Calculated properties

G0W0 from r2SCAN gives W2BiErO9 (Pnma) (r2SCAN-optimized structure) (remark: 4f levels left out) a calculated band-gap energy of 4.73 eV.
MS2 gives double perovskite WNiBa2O6 a calculated band-gap energy of 3.09 eV. In experiments on it, the band gap is 3.2 eV (powder, UV-visible diffuse reflectance).
HSEsol gives rutile MgF2 (P42/mnm) a calculated band-gap energy of 9.43 eV. Experiment gives MgF2 (P42/mnm) a band gap of 12.2 eV.
PBE0 predicts that PbTlI3 (Cmcm) has a calculated band-gap energy of 3.49 eV. In the lab, it shows a band gap of 2.25 eV (single crystal).
PBE0 gives Ca5(BO3)3F (Cm) (on the r2SCAN structure) a calculated band-gap energy of 6.78 eV.
vdW-DF2 gives TiAg2Cs2S4 (P4_2/mcm) a calculated band-gap energy of 1.66 eV. Experiment gives it a band gap of 2.44 eV (optical absorption).
rVV10 predicts that Cr2S3O12 (R-3) has a calculated band-gap energy of 1.98 eV.
HSE predicts that Sn2Ga2S5 (Pna2_1) has a calculated band-gap energy of 2.37 eV. Experiment gives Sn2Ga2S5 (orthorhombic) a band gap of 2.14 eV.
evGW0 predicts that Li2WO6Te (P2_1/c) (r2SCAN-optimized structure) has a calculated band-gap energy of 6.08 eV.
rVV10 gives CdBiO2Cl (P2_1/m) a calculated band-gap energy of 2.77 eV.
B3LYP predicts that tetragonal TlInTe2 (I4/mcm) (on the r2SCAN+rVV10 structure) has a calculated band-gap energy of 1.32 eV. Experiment gives it a band gap of 0.86 eV (indirect).
rev-vdW-DF2 predicts that Ho2Ba3P4S16 (Pbcn) (remark: 4f levels left out) has a calculated band-gap energy of 2.24 eV.
revPBE predicts that BeBr2 (Ibam) (remark: it relaxed far from the starting structure) has a calculated band-gap energy of 5.28 eV.
r2SCAN0 gives Al2FeO4 (Fd-3m) a calculated band-gap energy of 4.61 eV.
G0W0 from PBE gives wurtzite CdSe (based on the r²SCAN-rVV10 crystal structure) a calculated band-gap energy of 1.54 eV. Measurements on CdSe (P63mc) find a band gap of 1.74 eV (300 K).
B3LYP predicts that dimorphite (As4S3) (Pnma) (remark: it relaxed far from the starting structure) has a calculated band-gap energy of 4.00 eV.